Computed values

At the optB88-vdW level, Pb4V2O4(Se2O5)(SeO3)4 [Fdd2, #43] shows a lattice constant a of 12.356 Å, a lattice constant b of 24.909 Å and a lattice constant c of 13.028 Å. Experiment gives it a = 12.215, b = 25.029, c = 13.015 Å (296 K, diffraction, on the paper's own axes).